Computed values

MoRh₄W (P-1, triclinic) | r²SCAN | volume per atom: 14.2 Å³/atom
minium (O₄Pb₃) | r²SCAN | volume per atom: 18.8 Å³/atom; vs measured: volume 18.20 Å³/atom (293 K, diffraction)
Hg₃MgS₄ (P-4m2, tetragonal) | r²SCAN (remark: doubtful: two programs disagree under PBEsol) | volume per atom: 25.2 Å³/atom
Al₆GeRh₆Si₂ (R-3, rhombohedral) | HISS | volume per atom: 14.7 Å³/atom
Ga₅Zn₃ (R-3m, rhombohedral) | MACE-MPA-0 (machine-learned potential) | volume per atom: 17.7 Å³/atom
IrSbTe (Pca2₁, orthorhombic) | r²SCAN | volume per atom: 22.3 Å³/atom
AgAl₄CuNi (Pm, monoclinic) | HSE06 | volume per atom: 14.5 Å³/atom
LaO₃Sc (R-3, rhombohedral) | MACE-MPA-0 (machine-learned potential) | volume per atom: 14.6 Å³/atom; vs measured: LaO3Sc (Pnma): volume 13.31 Å³/atom (diffraction)